Computed values

Q: What does PBEsol+D3 give for C3BrN (space group P21/m) (at 3 GPa)?
A: The V/N is 14.5 Å^3/atom.

Q: What does PET-OMat-S (machine-learned potential) give for Sr4Mn4SnGe3 (space group I4mm) (remark: not the ground state)?
A: The V/N is 25.1 Å^3/atom.

Task: estimate the OFR2 result for C1 Hf2 N3 Nb2 (space group P-3m1).
Answer: V/N 11.2 Å^3/atom

Task: estimate the LDA result for Ca1 La1 Ru2 Sn2 (space group P4mm).
Answer: V/N 23.2 Å^3/atom

Task: estimate the r2SCAN+D3(BJ)-ATM result for C2 Li1 Lu1 O6 (space group R-3).
Answer: V/N 10.3 Å^3/atom

Task: estimate the r2SCAN+SOC result for In3GaP3Sb (space group Pm).
Answer: V/N 26.5 Å^3/atom

Q: What does WC give for Al1 O6 Sr2 W1 (space group Fm-3m)?
A: The V/N is 11.6 Å^3/atom.

Q: What does GFN1-xTB (tight binding) give for Al3 As2 P1 (space group Imm2)?
A: The V/N is 21.5 Å^3/atom.

Q: What does GFN1-xTB (tight binding) give for zincblende SiGe (under 6 GPa pressure)?
A: The V/N is 21.7 Å^3/atom.

Task: estimate the r²SCAN result for Ru1 Ta2 W1 (space group F-43m).
Answer: V/N 16.2 Å^3/atom

Q: What does r2SCAN+D3(BJ) give for Ar (space group P63/mmc) (under 3 GPa pressure)?
A: The V/N is 27.2 Å^3/atom.

Q: What does r2SCAN+rVV10 give for S3 Sn2 (space group C2/m)?
A: The V/N is 23.1 Å^3/atom.
Experimentally, S3 Sn2 (Pnma) has a volume of 23.34 Å³/atom (diffraction).

Q: What does GGA-PBEsol give for Li2CdSnBr6 (space group R3) (+1.5% biaxial strain in the (10-10) plane)?
A: The V/N is 27.1 Å^3/atom.

Task: estimate the GGA-PBEsol result for Al3 Ni2 Ti1 (space group P-3m1).
Answer: V/N 13.3 Å^3/atom

Q: What does r²SCAN give for Br6 Cs1 Hg1 La1 (space group P312) (under 1 GPa pressure)?
A: The V/N is 39.3 Å^3/atom.

Task: estimate the MACE-MPA-0 (machine-learned potential) result for Ga1 O8 P2 Rb3 (space group C2/m).
Answer: V/N 14.9 Å^3/atom

Q: What does GGA-PBEsol give for Hg3 Mg1 S2 Te2 (space group R3m)?
A: The V/N is 29.4 Å^3/atom.

Task: estimate the rVV10 result for As3 Cl4 P1 Te4 (space group P3m1).
Answer: V/N 27.0 Å^3/atom

Task: estimate the r2SCAN+SOC result for Ba2Mn2FeCoP4 (space group C222).
Answer: V/N 18.0 Å^3/atom

Task: estimate the rigid-ion Morse (force field) result for rocksalt CaO ((110) biaxial strain, ε = -2%).
Answer: V/N 13.3 Å^3/atom
Measurements on unstrained CaO (Fm-3m) find a volume of 13.91 Å³/atom (diffraction).

Q: What does N12 give for Cd2Hg2SSe2Te (space group C2)?
A: The V/N is 29.4 Å^3/atom.

Task: estimate the GGA-PBEsol result for C49 TiSi2 ((100) biaxial strain, ε = -1%).
Answer: V/N 13.7 Å^3/atom
In experiments on unstrained TiSi2 (Fddd), the volume is 14.14 Å³/atom (diffraction).

Task: estimate the r2SCAN+SOC result for Au1 K1 S1 (space group Pnma).
Answer: V/N 31.0 Å^3/atom
Experiment gives Au1 K1 S1 (Cmcm) a volume of 26.89 Å³/atom (diffraction).

Q: What does rev-vdW-DF2 give for Pd2 Si3 (space group P63/mmc)?
A: The V/N is 16.1 Å^3/atom.

Q: What does r2SCAN+D3(BJ) give for YTiCu (space group P4/nmm)?
A: The V/N is 19.8 Å^3/atom.

Task: estimate the PET-OMAD-S (machine-learned potential) result for Ni2 Si2 Y1 (space group I4/mmm) ((110) biaxial strain, ε = +1%).
Answer: V/N 14.7 Å^3/atom
In the lab, unstrained Ni2 Si2 Y1 (I4/mmm) shows a volume of 14.97 Å³/atom (diffraction).

Q: What does r2SCAN+SOC give for Nb6 Ti1 V1 (space group P4/mmm)?
A: The V/N is 17.3 Å^3/atom.

Q: What does MACE-MPA-0 (machine-learned potential) give for P4 Sc1 Y4 Zr3 (space group C2/m)?
A: The V/N is 20.6 Å^3/atom.

Q: What does rVV10 give for Nb1 Te4 W1 (space group Amm2)?
A: The V/N is 27.3 Å^3/atom.

Q: What does optB88-vdW give for half-Heusler ZrIrAs?
A: The V/N is 19.6 Å^3/atom.

Q: What does PET-OMat-S (machine-learned potential) give for O4 Sn1 Zr1 (space group I-4m2)?
A: The V/N is 14.5 Å^3/atom.

Task: estimate the r²SCAN result for Co3 Mn4 Ni1 (space group Im-3m).
Answer: V/N 11.7 Å^3/atom